| Compound | Space group | System | Method | Remark | Result | measured |
|---|---|---|---|---|---|---|
| monoclinic Cu2SiS3 | - | - | DFT-r2SCAN | - | total magnetic moment per atom 0.00 μ_B/atom | - |
| Cu2RuO5 | I4mm | - | r²SCAN+U+rVV10 | - | D_calc 4.01 g/cm³; energy above the convex hull of competing phases 142 meV/atom | - |
| IrSb2 | Pa-3 | - | DFT-HSE06 | - | computed band-gap energy 0.00 eV | IrSb2 (P21/c): band gap 0.98 eV (polycrystal, from high-temperature transport measurements) |
| A15 Cr3Si | - | - | DFT-r2SCAN | - | total magnetic moment per atom 0.00 μ_B/atom | - |
| pyrochroite Mn(OH)2 | P-3m1 | - | r²SCAN+U+rVV10 | - | compression modulus 58 GPa | bulk modulus 41 GPa (powder, neutron diffraction under pressure) |
| TiPdSi (210) surface | Pnma | - | PET-MAD | - | ΔE_ads of undissociated CO (relaxed and computed with an ML potential) -1.71 eV | - |
| CaCd2P2 | P-3m1 | - | DFT-HSE06 | - | computed smallest valence-to-conduction band separation at the same k-point 1.65 eV | band gap 1.58 eV (powder, photoluminescence) |
| AgSb2Te4 (0001) surface | R-3m | - | r²SCAN+D4 | - | vacuum work function 4.90 eV | - |
| Fe6AlGe | P4/mmm | - | DFT-r2SCAN | - | maximum local magnetic moment 2.59 Bohr magnetons; magnetization 1.45 T | - |
| MgCuAl2 | Cmcm | - | DFT-r2SCAN | - | average volume per atom 16.2 A^3/atom | volume 16.55 Å³/atom (diffraction) |
| Th2Si3 | P6/mmm | - | DFT-r2SCAN | - | formation energy per atom -0.66 eV/atom | - |
| BiSbS3 (100) surface | Pnma | - | r²SCAN+D4 | - | γ_surf 0.25 J m⁻² | - |
| Ca3CuAg (10-1) surface | P2_1/m | - | DFT-r2SCAN | - | vacuum work function 3.01 eV | - |
| GaAlAsP | R3m | interstitial S | r²SCAN, against HSE06's band edges | - | acceptor ionisation energy (EA − EV) 1.96 eV; ionisation energy of the defect's deepest level with respect to the closer band edge 0.14 eV | - |
| Sr3Hf2O7 | Ccce | - | DFT-HSE06 | - | computed band-gap energy 5.76 eV | - |
| Ba3BiP | P2_1/c | sulfur on the phosphorus site | a hydrogen-like model (on r²SCAN+rVV10's band mass) | a hydrogen-like estimate | HSE06 depth of the defect's deepest level from the nearer band edge 0.01 eV; sulfur donor binding energy below the conduction band edge with the HSE06 hybrid functional 0.01 eV | - |
| Ga4As3P | P-43m | - | DD-RSH-CAM with spin-orbit coupling | - | computed DD-RSH-CAM Eg(min. direct) − Eg(fundamental) 0.00 eV | - |
| Y3Au2 | P4/mbm | - | DFT-PBEsol | - | D_calc 9.00 g/cm³; energy above the convex hull of competing phases 35 meV/atom; electronic DOS g(EF) 1.21 per eV per atom | - |
| Ta3W5 (321) surface | Im-3m | - | DFT-r2SCAN | - | γ_surf 3.57 J m⁻² | - |
| In2AlN3 | Cmc2_1 | - | DD-RSH-CAM with spin-orbit coupling | - | computed DD-RSH-CAM Eg(min. direct) − Eg(fundamental) 0.00 eV | - |
| Cu2Ga2Te3S | C2 | (11-1) surface | HSE06, as a correction to r²SCAN+rVV10 | - | HSE06 depth of the valence band maximum below the vacuum level 5.32 eV; electron affinity χ of the lowest-energy surface calculated with HSE06 3.84 eV | - |
| HfZrTi2As2 | I4mm | (112) surface | DFT-r2SCAN | - | γ_surf 1.73 J m⁻² | - |
| CuZn3AlS5 | P1 | - | DFT-HSE06 | - | computed smallest valence-to-conduction band separation at the same k-point 3.14 eV | - |
| Sc3VN4 | Cmmm | - | DFT-r2SCAN | - | compression modulus 221 GPa | - |
| Cu2CdSiSe4 (001) surface | I-42m | - | HSE06, as a correction to r²SCAN+rVV10 | - | HSE06 depth of the valence band maximum below the vacuum level 5.34 eV; electron affinity χ of the lowest-energy surface calculated with HSE06 3.79 eV | - |
| cubic BaOsO3 | - | - | DFT-r2SCAN | - | average volume per atom 13.1 A^3/atom | - |
| Si53B | F-43m | - | DFT-HSE06 | - | D_calc 2.33 g/cm³; energy above the convex hull of competing phases 25 meV/atom | - |
| Sr3Pd2Zn2P4 (0001) surface | P-3m1 | - | RPBE | - | energy of hydrogen adsorption with the revised Perdew–Burke–Ernzerhof (RPBE) functional 0.34 eV | - |
| Ba2Ta2O7 | Immm | - | G0W0 with spin-orbit coupling | - | computed band-gap energy 4.10 eV | - |
| Sc3GaN2 | P63/mmc | - | DFT-HSE06 | - | computed band-gap energy 0.00 eV | - |
| CoGe15Te8Se8 | P1 | - | DFT-r2SCAN | - | maximum local magnetic moment 2.30 Bohr magnetons; magnetization 0.00 T; energy advantage of parallel spin alignment over the best alternative arrangement -12 meV per magnetic atom | - |
| Co2Ni3 | R-3m | - | DFT-r2SCAN | - | mean energy for a set of vacant lattice sites 1.69 eV | - |